| compound | symmetry | case | method | volume [Å³ per atom] | lab value |
|---|---|---|---|---|---|
| layered hexagonal AlN | P6_3/mmc | - | PET-OMat-S (machine-learned potential) | 9.9 | AlN (P63mc): volume 10.43 Å³/atom (diffraction) |
| Mg2SSe | R3m | - | PBEsol | 24.3 | - |
| trigonal CdZn3SeSTe2 | P3m1 | (2+2) SL | PET-OMat-S+D3(BJ) (machine-learned potential) | 26.0 | - |
| trigonal Hg4TeSSe2 | P3m1 | (1+1) SL | PET-OMAD-S (machine-learned potential) | 29.3 | - |
| K2TaNbO6 | Pmm2 | 1 + 1 superlattice | PET-MAD-S 1.6 (machine-learned potential) | 12.9 | - |
| HfZr2MoC2N2 | Cm | 1 + 1 superlattice | MACE-MPA-0 (machine-learned potential) | 12.2 | - |
| orthorhombic Hf2PtGa | Pmmm | - | PBEsol | 17.5 | - |
| trigonal WMoSe2S2 | P3m1 | (4+4) SL | rev-vdW-DF2 | 19.3 | - |
| Ga2AlBN2As2 | Pm | 1 + 1 superlattice | PBEsol | 14.5 | - |
| monoclinic BaPBr | Cc | - | PBEsol | 31.6 | - |
| 4H-Ag | P63/mmc | - | WC | 16.8 | volume 18.04 Å³/atom (diffraction) |
| trigonal AuCu2 | P-3m1 | - | PBEsol | 13.6 | - |
| trigonal CdMgZn2Se2S2 | P3m1 | (4+4) SL | PBEsol | 23.0 | - |
| orthorhombic Li2ClBr | Pmc2_1 | - | PBEsol | 22.2 | - |
| VCr | P4/mmm | 3 + 3 superlattice | PBEsol | 11.9 | - |
| monoclinic RbAgY2F8 | P2_1/m | (2+2) SL | LDA | 14.7 | - |
| monoclinic CoPtNi2 | P2/m | - | PET-OMat-S (machine-learned potential) | 12.2 | - |
| tetragonal PbGeZn2O4 | P4mm | (1+1) SL | rev-vdW-DF2 | 16.1 | - |
| trigonal BAlSb2 | P3m1 | - | PET-OMat-S (machine-learned potential) | 24.1 | - |
| trigonal Al2InGaP2As2 | P3m1 | (3+3) SL | SevenNet-l3i5 (machine-learned potential) | 23.5 | - |
| trigonal EuCd2SbAs | P3m1 | (1+1) SL | MACE-MPA-0 (machine-learned potential) | 27.9 | - |
| C15 HfNi2 | Fd-3m | - | PBE | 13.8 | volume 13.72 Å³/atom (diffraction) |
| tetragonal CuAgIn5Sn | P4mm | (1+1) SL | PBEsol | 21.9 | - |
| tetragonal Bi2Zn | I4/mmm | - | r²SCAN | 27.8 | - |
| orthorhombic RbAuTe | Pmma | - | PBEsol | 35.5 | volume 36.20 Å³/atom (diffraction) |
| tetragonal Li6O2BrCl | P4/mmm | (2+2) SL | MACE-MPA-0 (machine-learned potential) | 12.4 | - |
| orthorhombic AlGaPAs | Pmm2 | (3+3) SL | GFN1-xTB (tight binding) | 22.2 | - |
| orthorhombic ZrSnSi4C2Ge4 | Pmm2 | (1+1) SL | PBEsol | 18.7 | - |
| tetragonal Th2P2SeS | P4mm | (1+1) SL | MACE-MPA-0 (machine-learned potential) | 22.1 | - |
| monoclinic NbSb2 | C2/m | - | PET-OMAD-S (machine-learned potential) | 22.2 | volume 22.35 Å³/atom (diffraction) |
| kesterite Cu2ZnSnS4 | - | - | PW91 | 20.5 | volume 20.02 Å³/atom (293 K, diffraction) |
| cubic RuSi2 | Fm-3m | - | PBE | 15.5 | - |